Computed values

PET-OMat-S (machine-learned potential) predicts that In4SbAs3 [P-43m] has an average volume per atom of 31 Å³/atom.
PBEsol+D3 predicts that a (010) slab of Al5PAs4 [Cm] (film thickness 8.0 Å) has a VBM depth below vacuum of 5.3 eV.
PBEsol gives a Sr_Al^0 center in cubic double perovskite Sr2AlTaO6 (40-atom host supercell) (remark: doubtful) a total magnetization of the cell of 0.997 μB and a highest spin magnetic moment among all atomic sites of 0.146 μB.
LDA predicts that an In_Pb center (4-fold site) in PbZnSSe [P3m1] (site fraction 1/8) (remark: doubtful) has a total magnetization of the cell of 0.000 μB and a highest spin magnetic moment among all atomic sites of 0.000 μB.
LDA predicts that Bi substituting for Sn (next to 4 Ge) in SnSiGe2 [P3m1] (1 in 8) has an energy of substitution of 0.8 eV.
PBE gives a two-dimensional (2D) nanosheet of MoSTe (biaxial strain ε∥ = +1%) a lattice constant a of 3.399 Å and a z_max − z_min of the atomic positions of 3.348 Å.
LAK predicts that an As_Al^0 center in B3 AlAs (32-atom host supercell) has a calculated highest occupied to lowest unoccupied eigenvalue gap of 0.710 eV.
LDA predicts that zinc-blende SiGe [F-43m] has an average volume per atom of 21 Å³/atom.
Measurements on Sr (Fm-3m) find a volume of 56.32 Å³/atom (diffraction). MACE-MPA-0 (machine-learned potential) predicts that α-Sr has an average volume per atom of 55 Å³/atom.
PBEsol predicts that indium gallium aluminum antimonide (InGaAlSb3) [P3m1] has an average volume per atom of 31 Å³/atom.
PBE predicts that Sb substituting for Mo in NbMoCN [R3m] (1 in 7) (remark: doubtful) has an energy of substitution of 3.6 eV.
PBEsol predicts that the (100) surface of MnP [Pnma] (7.7 Å film) has an avg. NN distance rNN of 2.258 Å, a film thickness measured between the outermost atomic centers of 6.984 Å and a shortest nearest-neighbor distance of 2.250 Å.
PBEsol gives a (110) slab of sodium lithium oxide (NaLiO4) [P2/m] (film thickness 10.2 Å) an avg. NN distance rNN of 1.621 Å, a film thickness measured between the outermost atomic centers of 8.537 Å and a shortest nearest-neighbor distance of 1.341 Å.
PBEsol gives SnSi2O6 [C2] a lattice constant a of 9.201 Å, a unit-cell edge length b of 4.869 Å, a cell parameter along the c axis of 5.686 Å, a density of 3.532 g/cm3, an avg. NN distance rNN of 1.662 Å and a ∠(a, c) of the conventional cell of 90.72 deg.
HSE06@PBE gives a (110) film of Na2Se (about 10 Å thick, with Ag for the outermost Na) a calculated E_gap of 1.3 eV.
PBEsol gives a Co_Li center in lithium niobium oxide (LiNbO3) [C2/m] (site fraction 1/6) a lattice constant a of 4.988 Å, a unit-cell edge length b of 9.606 Å, a cell parameter along the c axis of 4.962 Å, an avg. dopant–NN distance (4 neighbors) of 2.124 Å and a change in cell volume per atom of -3.560 %.
MACE-MPA-0+D3(BJ) (machine-learned potential) predicts that a V_Zn^0 center (site 2 of 5) in Zn5S2Te3 [Cm] (pure-element reservoirs, 30-atom supercell) has a formation enthalpy of 1.6 eV.
r2SCAN predicts that a (100) slab of rubidium oxide (RbO) [Immm] (film thickness 12.5 Å) has an avg. NN distance rNN of 2.138 Å, a film thickness measured between the outermost atomic centers of 10.40 Å and a shortest nearest-neighbor distance of 1.516 Å.
HSE06@PBE predicts that a (010) slab of indium gallium nitride (InGa2N3) [Cm] (film thickness 15.0 Å) has a VBM depth below vacuum of 6.0 eV.
PBEsol predicts that a S_Cl center (8-fold site) in Cs6OCl4 [R-3c] (site fraction 1/16) has a total magnetization of the cell of 1 μB and a highest spin magnetic moment among all atomic sites of 0.222 μB.
In experiments on ZnTe (cubic, F-43m), the electron affinity is 3.53 eV (298 K). HSE06 gives a (110) slab of sphalerite-type ZnTe (film thickness 4.2 Å) a CBM depth below vacuum of 2.5 eV.
revPBE predicts that a (001) slab of zirconium aluminum nitride (Zr2AlN3) [I4/mmm] (film thickness 13.3 Å) has a density of states within about 0.2 eV of the Fermi energy of 0.318 states/eV per atom.
LDA gives a two-dimensional (2D) nanosheet of 2H-NbS2 (1 ML) a density of states within about 0.2 eV of the Fermi energy of 0.863 states/eV per atom.
PBEsol gives HfRhSi [P-62m] a density of 11.13 g/cm3, an avg. NN distance rNN of 2.556 Å, a lattice constant a of 6.428 Å, a cell parameter along the c axis of 3.870 Å and a mean bond length at the Si site for 9-fold coordination of 2.619 Å.